Computed values

- rhombohedral PdCo intermetallic (space group R-3m, No. 166): r²SCAN (remark: not the ground state) average volume per atom 13.3 Å³/atom
- SnSi4Ge5 (space group I-4m2), +0.5% uniaxial strain along [110]: GGA-PBEsol average volume per atom 22.6 Å³/atom
- tetragonal zirconia: r²SCAN average volume per atom 11.3 Å³/atom [lab value: volume 11.16 Å³/atom (diffraction)]
- cubic Cu2AgIn intermetallic (space group F-43m, No. 216): PET-OMat-S (machine-learned potential) average volume per atom 15.9 Å³/atom
- SrZn2Sb2 (space group P-3m1): GGA-PBEsol average volume per atom 26.3 Å³/atom [lab value: volume 27.06 Å³/atom (diffraction)]
- tetragonal ordered PbZr0.5Ti0.5O3 (space group P4mm, No. 99), +1.5% [110] uniaxial strain: GGA-PBE average volume per atom 14.3 Å³/atom
- trigonal titanium tantalum carbide Ti3Ta5C4 (space group P3m1, No. 156): PET-MAD-S 1.6 (machine-learned potential) average volume per atom 13.4 Å³/atom
- trigonal NiFe2 intermetallic (space group P-3m1, No. 164): EAM (force field) average volume per atom 11.4 Å³/atom
- CaZn2N2 (space group P-3m1): r²SCAN average volume per atom 12.3 Å³/atom
- Y2CoAl8 (space group P4/mmm): CHGNet 0.3.0 (machine-learned potential) average volume per atom 18.1 Å³/atom
- orthorhombic potassium scandium hafnium oxide KScHf2O6 (space group Amm2, No. 38): r²SCAN average volume per atom 13.6 Å³/atom
- rhombohedral NiCu4 intermetallic (space group R-3m, No. 166): GGA-PBEsol average volume per atom 11.0 Å³/atom
- Ag4ClI3 (space group Cm), at 0.5 GPa: GFN1-xTB (tight binding) average volume per atom 33.6 Å³/atom
- monoclinic PtCoNi2Ge2Si2 (space group Pm, No. 6): PET-OMat-S (machine-learned potential) average volume per atom 13.6 Å³/atom
- cesium silver antimony bromide double perovskite, biaxial ε∥ = -3%, (001) plane: PET-OMat-S (machine-learned potential) average volume per atom 35.8 Å³/atom
- tetragonal ZrTaCu2 intermetallic (space group P4mm, No. 99), biaxial ε∥ = +3%, (001) plane: GGA-PBEsol average volume per atom 15.8 Å³/atom
- orthorhombic Cu5In intermetallic (space group Pmm2, No. 25): GGA-PBEsol average volume per atom 13.2 Å³/atom
- orthorhombic SnPbSi2O8 (space group Imm2, No. 44), pressure: 5 GPa: GGA-PBEsol average volume per atom 10.2 Å³/atom
- Fe2SSe (space group P-6m2): PET-OMAD-S (machine-learned potential) average volume per atom 12.7 Å³/atom
- tetragonal lanthanum scandium nitride LaSc3N4 (space group I4/mmm, No. 139): PET-OMAD-S (machine-learned potential) average volume per atom 13.1 Å³/atom
- trigonal cesium rubidium zirconium fluoride CsRbZrF6 (space group P-3m1, No. 164), P-3m1-ordered, unlike-pair fraction 0%: GGA-PBE average volume per atom 19.8 Å³/atom
- trigonal NbSn2S3Se3 (space group P3m1, No. 156): PBE+D3(BJ) average volume per atom 22.3 Å³/atom
- ZrTi2Cd2Sn2 (space group Fmmm): DFT-LDA average volume per atom 19.3 Å³/atom
- B20 CoSi (space group P213), -3% biaxial strain in the (001) plane: GGA-PBEsol average volume per atom 10.2 Å³/atom